DFT results

| Formula | Space group | System | Method | Remark | Calculated bandgap energy [eV] | experiment |
|---|---|---|---|---|---|---|
| ordered In0.5Sc0.5N | P3m1, #156 | - | HSE | - | 1.74 | - |
| BaPb2GaO4F | I4/mcm | - | HSE | - | 3.15 | - |
| As10Te3 | R-3m, #166 | - | rev-vdW-DF2 | - | 0.00 | - |
| Ni3CoCa2 | C2/m, #12 | - | HSE | doubtful: the cell isn't fully relaxed | 0.00 | - |
| C4H10N2O4 | P212121, #19 | -1% biaxial strain in the (001) plane | HSE06+D3 | - | 6.61 | unstrained C4H10N2O4 (P212121): optical gap 5.1 eV (single crystal, UV-vis absorbance and diffuse reflectance edge) |
| Ga2In3As3Sb2 | I-4m2, #119 | - | r²SCAN | - | 0.00 | - |
| AgPd2 | I4/mmm, #139 | - | HSE | - | 0.00 | - |
| AuIr2Zr | P4/mmm, #123 | -1% uniaxial strain along [001] | r²SCAN | - | 0.00 | - |
| C6H10F6N2Si | P2/c | at 2 GPa | rVV10 | - | 4.12 | - |
| Hf2YN3 | I4/mmm, #139 | - | OFR2 | - | 0.00 | - |
| AgRbCsP | P21/m, #11 | - | GGA-PBEsol | - | 0.98 | - |
| Ta5Cr4Ni | P4/mmm | - | MS1 | - | 0.00 | - |